Tl2LaCsI6 [R3], on the lattice of RbLaTl2I6 by hybrid DFT (HSE06) → theoretical band gap 3.82 eV
Mo2GeSi3 [Amm2] by HISS → theoretical band gap 0.00 eV
AlLiS2 [P63/mmc] by GW (G₀W₀@LDA) → theoretical band gap 3.28 eV
InTlK2Cl8 [I-4] by PBEsol+D3(BJ) → theoretical band gap 2.57 eV
LiOsCl6 [P-1] by DFT (r2SCAN) → theoretical band gap 0.94 eV
KBaV2O6 [Fm-3m] by DFT (LDA) → theoretical band gap 0.00 eV
WZ GaAs by LDA (VWN) → theoretical band gap 0.23 eV [measured: GaAs (zincblende, F-43m): band gap = 1.42 eV (297 K, earlier measurement quoted from literature)]
AlGaZnO4 [I-4] by HISS → theoretical band gap 5.65 eV
NaRb2P [P63/mmc] by evGW0@r2SCAN → theoretical band gap 1.02 eV
AlSc2Y2N5 [R3m], +2% uniaxial strain along [1-100] by evGW0@r2SCAN → theoretical band gap 0.87 eV
GeS2 [P21] by hybrid DFT (HSE06) → theoretical band gap 2.97 eV [measured: GeS2 (amorphous): optical gap = 3.07 eV (298 K, Tauc gap)]
PbSnRh10 [C2/m], -2% uniaxial strain along [100] by hybrid DFT (HSE06) → theoretical band gap 0.00 eV
ScZr2MgN [P4/mmm], +2.4% biaxial strain in the (001) plane by hybrid DFT (HSE06) → theoretical band gap 0.00 eV
KRbH2F4 [I422], at 8 GPa by PBE0 → theoretical band gap 10.58 eV
MgZrNi2 [Immm] by r2SCAN+rVV10 → theoretical band gap 0.00 eV
Hf3Mo [Immm], on the lattice of Ti3Mo by LDA (VWN) → theoretical band gap 0.00 eV